Computed values

## SmFe2C2 (space group I4/mmm)
DFT-PBEsol results
mass density: 8.245 g cm⁻³
average distance from each atom to its closest neighbor: 2.105 Å
unit cell dimension a: 3.416 Å
lattice parameter c: 9.875 Å
mean distance between the samarium site and the 22 closest atoms: 3.073 Å

## SnHf3 (space group Pm-3n, cubic)
rSCAN results
density of electronic states g(E) within roughly 0.2 eV on either side of the Fermi level: 1.169 states/eV per atom

## zinc-blende CdSe (space group F-43m)
DFT-PBEsol results
modulus of rigidity (Hill average): 15.31 GPa
Hill-averaged Young's modulus: 41.86 GPa
C11: 63.98 GPa
C12: 46.72 GPa
C44: 22.46 GPa
expt.: CdSe (F-43m): Young's modulus = 53 GPa (film, on GaSb (211)B substrate, nanoindentation); CdSe (P63mc): shear modulus = 15.3 GPa

## ZrHfO4 (space group P4/nmm, tetragonal)
TPSSh results
calculated lowest direct bandgap: 4.525 eV

## BiSe2 (space group C2/m, monoclinic)
rev-vdW-DF2 results
atomic volume: 28 Å³ per atom

## Cd2Zn2SSe2Te (space group Amm2, orthorhombic)
B1WC results
calculated lowest direct bandgap: 1.255 eV
median energy of optical transitions: 5.876 eV

## Co3Mo2 (space group R-3m, rhombohedral), with the lattice vectors of Fe2Co3
DFT-r2SCAN results
total magnetic moment per atom: 1.0 Bohr magnetons per atom

## GaBN2 (space group R3m, rhombohedral)
SCAN results
atomic volume: 9 Å³ per atom

## SiSe2 (space group P21/c, monoclinic), uniaxial strain ∥ [010]: -2%
PBE0-1/3 results
calculated lowest direct bandgap: 4.495 eV

## ZrNbCAs (space group P-3m1), +2.4% biaxial strain in the (10-10) plane, other dimensions held
DFT-r2SCAN results
average distance from each atom to its closest neighbor: 2.417 Å
shortest Nb–neighbor distance in the first coordination shell: 2.264 Å
longest Nb bond length in the first coordination shell: 2.315 Å

## Al4Ag2NiRh (space group Imm2, orthorhombic)
DFT-PBEsol results
calculated E_gap: 0.0 eV

## NbTi2Sb (space group Ama2, orthorhombic), (001) in-plane biaxial strain of -0.75%
DFT-r2SCAN results
density of electronic states g(E) within roughly 0.2 eV on either side of the Fermi level: 1.267 states/eV per atom
strain-induced change in total energy: 0.928 meV/atom
average of the two in-plane principal stresses (tension taken as positive): -1.166 GPa

## AuPtK5O2 (space group P4/mmm, tetragonal)
MACE-MPA-0 (machine-learned potential) results
remark: without LO-TO splitting
highest optical phonon frequency at Γ: 432 1/cm

## GaLaO3 (space group Imma, orthorhombic)
DFT-PBEsol results
modulus of rigidity (Hill average): 73.04 GPa
Hill-averaged Young's modulus: 192.9 GPa
ν (Hill average): 0.321
polycrystalline longitudinal sound velocity: 6.159 km/s
transverse sound velocity v_t of the polycrystalline aggregate: 3.165 km/s

## AlRu3Ni4 (space group Pmmm, orthorhombic)
rMS-RPBEl results
remark: doubtful: it includes the strain energy of another functional's geometry
E_form: -0.1 eV per atom

## HfIrSn (space group F-43m)
mBEEF results
atomic volume: 21 Å³ per atom

## BaCa2Cd (space group Cmcm)
DFT-HSE06 results
B_0: 17 GPa

## YCu2Sn2 (space group P4/nmm)
DFT-PBEsol results
E_form: -0.4 eV per atom

## C6H6N4O2 (space group P-1, triclinic), (001) in-plane biaxial strain of -1.5%
HSE06+D3 results
unit cell dimension a: 4.944 Å
lattice parameter b: 6.934 Å
lattice parameter c: 10.20 Å
mass density: 1.687 g cm⁻³
average distance from each atom to its closest neighbor: 1.150 Å
shortest N–neighbor distance in the first coordination shell: 1.011 Å
expt.: C6H6N4O2 (P-1): a = 5.025, b = 7.098, c = 10.12 Å (single crystal, 153 K, single-crystal diffraction, on the paper's own axes)

## Rb2SbSeCl5 (space group I4mm, tetragonal)
BEEF-vdW results
atomic volume: 33 Å³ per atom

## ZnFe2RuC (space group P4/mmm, tetragonal)
DFT-PBEsol results
E_form: 0.0 eV per atom

## ZnCoSr2O2S2 (space group P3m1, trigonal)
DFT-r2SCAN results
highest spin moment of any atom: 2.488 μB
median energy of optical transitions: 6.854 eV

## Ni6Co2FeMn3 (space group Pmm2, orthorhombic), with the lattice vectors of Mn3FePt2Ni6
DFT-PBEsol results
density of electronic states g(E) within roughly 0.4 eV on either side of the Fermi level: 1.220 states/eV per atom
spin polarization near the Fermi level: -8.05 %
highest spin moment of any atom: 3.201 μB

## PtP (space group R-3m)
r2SCAN+rVV10 results
E_form: -0.3 eV per atom

## SnBr2 (space group P-3m1, trigonal)
rev-vdW-DF2 results
total energy with respect to the Pnma structure: 26.34 meV/atom

## VCu2NaSe4 (space group P-42m, tetragonal)
DFT-r2SCAN results
E_form: -0.7 eV per atom

## WCuRbO4 (space group I-4, tetragonal), (001) in-plane biaxial strain of +1.5%
DFT-r2SCAN results
strain-induced change in total energy: 1.068 meV/atom
average of the two in-plane principal stresses (tension taken as positive): 0.775 GPa

## YGe3 (space group Cmcm, orthorhombic), (100) in-plane biaxial strain of +1%
DFT-r2SCAN results
longest Y bond length in the first coordination shell: 3.270 Å
out-of-plane strain normal to (100): -0.710 %

## Ca2Mg5Si3 (space group P4mm)
PET-MAD-S 1.6 (machine-learned potential) results
lowest ω_opt(Γ) (< 0 if imaginary): 87.57 1/cm

## fluorite-type Al2Au
DFT-PBEsol results
C44: 53.01 GPa
ν (Hill average): 0.339
polycrystalline longitudinal sound velocity: 4.713 km/s
transverse sound velocity v_t of the polycrystalline aggregate: 2.329 km/s
Debye temperature Θ_D from the average sound velocity: 297.0 K
expt.: Debye temperature = 297 K (CaF2 type, calorimetric, from 1.4-4.2 K heat capacity, low-temperature calorimetry)

## Ba2UAg2S5 (space group C2/m)
DFT-PBEsol results
B_0: 52 GPa

## rhombohedral Cr2Se3, (0001) in-plane biaxial strain of -2%
DFT-PBEsol results
out-of-plane strain normal to (0001): 1.817 %